Formula	Symmetry	System	Theory	Remark	Result	observed
Sr3Al	P4/mmm	-	HSE06	doubtful	ν_VRH 0.220	-
cubic perovskite TlNiF3	Pm-3m	-	HSE06	not the ground state	ν_VRH 0.302; aggregate compressional wave velocity VP 4.144 km/s; transverse acoustic velocity vT in polycrystalline form 2.207 km/s; θD from elastic constants 304.3 K	-
rock-salt LaS	Fm-3m	-	LDA	-	ν_VRH 0.299; aggregate compressional wave velocity VP 5.129 km/s; transverse acoustic velocity vT in polycrystalline form 2.748 km/s; θD from elastic constants 316.7 K	Debye temperature = 276 K (calorimetric, low-temperature specific heat)
Ba4Pt	Pm-3m	-	HSE06	-	ν_VRH 0.249; aggregate compressional wave velocity VP 2.548 km/s; transverse acoustic velocity vT in polycrystalline form 1.472 km/s; θD from elastic constants 129.7 K	-
LiPd2	Fd-3m	-	LDA	-	ν_VRH 0.294; aggregate compressional wave velocity VP 5.142 km/s; transverse acoustic velocity vT in polycrystalline form 2.777 km/s; θD from elastic constants 368.6 K	-
RuVLiSi	F-43m, no. 216	constrained to the LiTaRuSi lattice	PBEsol	-	ν_VRH 0.246; aggregate compressional wave velocity VP 6.201 km/s; transverse acoustic velocity vT in polycrystalline form 3.599 km/s; θD from elastic constants 500.5 K	-
Rb3FeH6	Fm-3m	-	LDA	-	ν_VRH 0.243; aggregate compressional wave velocity VP 3.693 km/s; transverse acoustic velocity vT in polycrystalline form 2.151 km/s; θD from elastic constants 291.3 K	-
IrCr	P4/mmm, no. 123	-	r²SCAN	-	ν_VRH 0.261; aggregate compressional wave velocity VP 6.130 km/s; transverse acoustic velocity vT in polycrystalline form 3.488 km/s; θD from elastic constants 492.4 K	-
SnPb6O8	Fm-3m, no. 225	-	r²SCAN	-	ν_VRH 0.306; aggregate compressional wave velocity VP 4.093 km/s; transverse acoustic velocity vT in polycrystalline form 2.163 km/s; θD from elastic constants 274.2 K	-
InScBr6	Fm-3m, no. 225	-	PBEsol	-	ν_VRH 0.282; aggregate compressional wave velocity VP 4.040 km/s; transverse acoustic velocity vT in polycrystalline form 2.228 km/s; θD from elastic constants 222.1 K	-
Rb2NbCl6	Fm-3m	on the lattice of Rb2NbBr6	PBEsol	-	ν_VRH 0.200; aggregate compressional wave velocity VP 1.674 km/s; transverse acoustic velocity vT in polycrystalline form 1.025 km/s; θD from elastic constants 106.6 K	-
BeTiIrAl	F-43m	-	LDA	-	ν_VRH 0.330; aggregate compressional wave velocity VP 5.819 km/s; transverse acoustic velocity vT in polycrystalline form 2.932 km/s; θD from elastic constants 418.3 K	-
GaCoMnTi	F-43m, no. 216	-	LDA	-	ν_VRH 0.297; aggregate compressional wave velocity VP 6.673 km/s; transverse acoustic velocity vT in polycrystalline form 3.586 km/s; θD from elastic constants 523.9 K	-
TiSnBr6	Fm-3m, no. 225	-	LDA	-	ν_VRH 0.374	-
Sc4NO3	Pm-3m, no. 221	-	HSE06	-	ν_VRH 0.220; aggregate compressional wave velocity VP 9.202 km/s; transverse acoustic velocity vT in polycrystalline form 5.511 km/s; θD from elastic constants 817.5 K	-
Cs2TlRhCl6	Fm-3m	-	LDA	-	ν_VRH 0.313; aggregate compressional wave velocity VP 3.256 km/s; transverse acoustic velocity vT in polycrystalline form 1.700 km/s; θD from elastic constants 188.1 K	-
GeTe2	Pa-3, no. 205	constrained to the PbTe2 lattice	r²SCAN	-	ν_VRH 0.132; aggregate compressional wave velocity VP 2.432 km/s; transverse acoustic velocity vT in polycrystalline form 1.584 km/s; θD from elastic constants 152.9 K	-
Ti3Ta5	Im-3m, no. 229	-	PBEsol	-	ν_VRH 0.385; aggregate compressional wave velocity VP 4.214 km/s; transverse acoustic velocity vT in polycrystalline form 1.821 km/s; θD from elastic constants 237.7 K	-
Sb	C2/m, no. 12	-	HSE06+D3(BJ)	doubtful	ν_VRH 0.244	Sb (R-3m): Poisson's ratio = 0.33 (293 K)
NiPdFePt	P2/m, no. 10	-	PBEsol	-	ν_VRH 0.315; aggregate compressional wave velocity VP 5.159 km/s; transverse acoustic velocity vT in polycrystalline form 2.680 km/s; θD from elastic constants 378.3 K	-
ordered Sr0.25Ca0.75O	Pm-3m, no. 221	-	WC	-	ν_VRH 0.227; aggregate compressional wave velocity VP 7.284 km/s; transverse acoustic velocity vT in polycrystalline form 4.331 km/s; θD from elastic constants 585.1 K	-
Cu2Ta	Fd-3m, no. 227	-	PBEsol	-	ν_VRH 0.363; aggregate compressional wave velocity VP 4.623 km/s; transverse acoustic velocity vT in polycrystalline form 2.142 km/s; θD from elastic constants 303.2 K	-
Gd3Al5O12	Ia-3d	-	r²SCAN	-	ν_VRH 0.254; aggregate compressional wave velocity VP 7.429 km/s; transverse acoustic velocity vT in polycrystalline form 4.266 km/s; θD from elastic constants 632.5 K	-
La2CaO4	Fd-3m, no. 227	-	PBEsol	-	ν_VRH 0.335; aggregate compressional wave velocity VP 5.396 km/s; transverse acoustic velocity vT in polycrystalline form 2.686 km/s; θD from elastic constants 341.0 K	-